## NiIn2O4 in I4/mmm
r²SCAN results
net magnetic moment: 0.2 μB/atom

## Sc2AlN3 in I4/mmm
r2SCAN0 results
theoretical smallest direct gap: 2.540 eV

## YAlN2 in C2/m
HSE06@PBE results
theoretical band gap: 3.1 eV

## alpha-quartz silicon dioxide in P3121
rigid-ion Morse (force field) results
shear modulus (Hill average): 40.81 GPa
Young's modulus (Hill average): 90.17 GPa
energy relative to the P3221 structure: 0.00 meV/atom
Poisson's ratio (Hill average): 0.105
longitudinal speed of sound in a polycrystal: 5.936 km/s
transverse speed of sound in a polycrystal: 3.944 km/s
lab value: shear modulus 45 GPa (quartz, isotropic polycrystalline average), Young's modulus 76 GPa (quartz, single crystal, whisker, tensile along whisker axis), Poisson's ratio 0.08 (α-quartz, isotropic average), longitudinal speed of sound 5900 m/s (quartz), transverse speed of sound 4.09 km/s (295 K, Voigt-Reuss-Hill average of measured elastic constants)

## SrPbTi2O6 in I-42m, at 12 GPa
GGA-PBE results
theoretical band gap: 1.7 eV
lab value: Pb0.5Sr0.5TiO3 (alloy): optical gap 3.55 eV (film)

## ordered Ga0.5Al0.5P in P3m1
PET-OMAD-S (machine-learned potential) results
volume: 20 Å³/atom

## ordered PbS0.5Te0.5 in Pmmn
GGA-PBEsol results
remark: doubtful: the gap is so narrow that the bands may be inverted
mean electron effective mass: 0.13 m_e

## SrZrCu4Si4 in P4mm, with the lattice vectors of SrZrPd4Si4
r²SCAN results
density of states within about 0.2 eV of the Fermi level: 0.276 states/eV per atom